First-principles data

* orthorhombic Ga3Al2As4Sb(010) surface (space group Imm2), thickness t = 8.3 Å: DFT (r2SCAN) calculated smallest direct gap 1.248 eV
* monoclinic ZrPt2Se3Te3 (space group Cm), In substitutional on Pt (In_Pt) (6-fold site), doped with 16.7% indium: rev-vdW-DF2 density of states within about 0.4 eV of the Fermi level 0.321 states/eV per atom
* La3YSe4 (space group Pm-3m): DFT (LDA) density 6.609 g/cm³, mean distance to the nearest neighbour 2.955 Å, lattice constant a 5.910 Å, mean distance from La to its 6 nearest neighbours 2.955 Å, mean distance from Y to its 6 nearest neighbours 2.955 Å
* WS2, sheet: hybrid DFT (HSE06) electron affinity 3.5 eV
* hexagonal TiPdGe (space group P-62m), Sn substitutional on Ge (Sn_Ge) (next to 6 Pd and 3 Ti), substituted fraction x = 1/9: DFT (PBEsol) substitution energy 0.8 eV
* tetragonal KO4Br (space group I41/a): DFT (PBEsol) volume 17 Å³/atom [experiment: KO4Br (Pnma): volume = 16.50 Å³/atom (diffraction)]
* scheelite-type lead(II) tungstate (space group I41/a): DFT (PBE) calculated smallest direct gap 3.203 eV [experiment: optical gap = 4.3 eV (exciton peak from polarized reflectivity)]
* hexagonal zirconium mononitride(10-10) surface (space group P63/mmc), thickness t = 8.2 Å: DFT (r2SCAN) (remark: doubtful: it includes the strain energy of another functional's geometry) surface energy 2.2 J/m2
* trigonal In3Al3P3Sb2As (space group P31m): DFT (PBE) volume 27 Å³/atom
* orthorhombic ordered PtGe0.5Si0.5 (space group Pmma): DFT (r2SCAN) formation energy -0.5 eV/atom
* hexagonal Ca3Ag3AsP2 (space group P-6): DFT (PBEsol) bulk modulus 75 GPa
* trigonal ScInAl2As4 (space group P3m1): DFT (LDA) calculated widest gap near the Fermi level 0.514 eV, calculated gap between filled and empty levels 0.514 eV
* monoclinic Ga2Al3P2As3(010) surface (space group Cm), thickness t = 5.9 Å: PBE+D3 (remark: doubtful: it includes the strain energy of another functional's geometry) surface energy 0.9 J/m2
* tetragonal Ag4WO4(001) surface (space group I4/mmm), thickness t = 9.7 Å: DFT (r2SCAN) electron affinity 3.7 eV
* orthorhombic MgCdSSe (space group Pmm2), neutral Mg-on-Cd antisite defect (Mg_Cd), simulation box of 32 atoms: DFT (PBEsol) mean outward shift of the defect site's first shell of neighbours -0.062 Å, largest shift of a host atom 0.067 Å
* orthorhombic Ti2MoSi6 (space group C222): r²SCAN+SOC density of states within about 0.4 eV of the Fermi level 0.289 states/eV per atom